Calculated properties

Formula  Symmetry  Functional  Remark  Result  measured
CaY₅  No. 8  r²SCAN  metallic, and in good metals electrons carry most of the heat  bulk over shear modulus 1.47; longitudinal sound speed 4.22 km/s; transverse sound speed 2.52 km/s; mean sound speed 2.79 km/s; Debye temperature 255 K; minimum lattice thermal conductivity 0.49 W/(m K)  -
MoH₂Br₆  No. 2  r²SCAN+U+rVV10  -  electron effective mass 1.50 electron masses  -
ScTiZnAl  No. 119  r²SCAN  -  quadrupole coupling size (Ti) 10.9 MHz; highest NQR line (Ti) 2.34 MHz; field gradient Vzz (Zn) -2.74 ×10²¹ V/m²; field gradient's asymmetry (Zn) 0.07; quadrupole coupling size (Zn) 8.10 MHz; highest NQR line (Zn) 2.43 MHz  -
YCu₁₀Zn₂  No. 69  r²SCAN  -  nearest neighbours (Cu–Cu) 2.41 Å; nearest neighbours (Zn–Zn) 2.41 Å; nearest neighbours (Y–Cu) 3.01 Å  -
La₃Zn₂In  No. 123  r²SCAN  -  magnetisation 0.017 T; spin polarisation at Fermi level 3 %  -
U5Re3C8  P4/mbm  r²SCAN  -  volume 13.3 Å³ per atom  volume 13.21 Å³/atom (diffraction)
SrNiReO₆  No. 5  r²SCAN+U  -  energy above hull 87 meV/atom; density 5.94 g/cm³; formation energy with spin-orbit coupling -1.971 eV/atom  -
Pd4Ag3Al  I4/mmm  r²SCAN  -  shear modulus 39.5 GPa; Young's modulus 109 GPa; Poisson ratio 0.38; density 10.4 g/cm³; hydrostatic bulk modulus 145 GPa; universal anisotropy index 3.6  -
NaVP₂S₆  No. 43  r²SCAN  -  energy above hull 0.0 meV/atom; cohesive energy 3.79 eV/atom; density 2.29 g/cm³  -
Y2HfCu4Ge4  Immm  r²SCAN  -  electrons per atom (filled shells, Y 4d) 2.3; band centre from the Fermi level (filled shells, Y 4d) -3.10 eV; electrons per atom (filled shells, Hf 5d) 3.0; band centre from the Fermi level (filled shells, Hf 5d) -2.65 eV; electrons per atom (filled shells, Cu 3d) 9.7; band centre from the Fermi level (filled shells, Cu 3d) -3.66 eV  -
Fr4TlBr5  I4  r²SCAN+rVV10  -  formation energy -1.72 eV per atom  -
Na₂CuMnI₆  No. 146  r²SCAN+U+rVV10  -  sizes of spin moments (with spin-orbit coupling, Cu) 0.16 μB; sizes of spin moments (with spin-orbit coupling, Mn) 4.47 μB; net spin moment (with spin-orbit coupling) 4.18 μB per formula unit  -
Rb2CaCeS4  P2/m  r²SCAN+rVV10  -  field gradient Vzz (Ca) 1.17 ×10²¹ V/m²; field gradient's asymmetry (Ca) 0.13; quadrupole coupling size (Ca) 1.16 MHz; highest NQR line (Ca) 0.248 MHz; field gradient Vzz (Ce) 9.52 ×10²¹ V/m²; field gradient's asymmetry (Ce) 0.70  -
NaYP₂S₆  No. 2  r²SCAN  -  electron density of states mass 1.3 m_e; effective density of conduction states at 300 K 3.7e+19 per cm³; distance to the next conduction band 0.29 eV; hole mass 2.1 m_e; hole density of states mass 4.8 m_e; effective density of valence states at 300 K 2.6e+20 per cm³  -
Ag₂IrO₅  No. 15  r²SCAN  -  resistivity times mean free path along worst axis 107 ×10⁻¹⁶ Ω m²  -
Hf₂MoB₂  No. 71  r²SCAN  -  interband ε2 (0.5 eV) 74; interband ε2 (0.75 eV) 48; interband ε2 (1 eV) 34; interband ε2 (1.25 eV) 28; interband ε2 (1.5 eV) 25; interband ε2 (2 eV) 20  -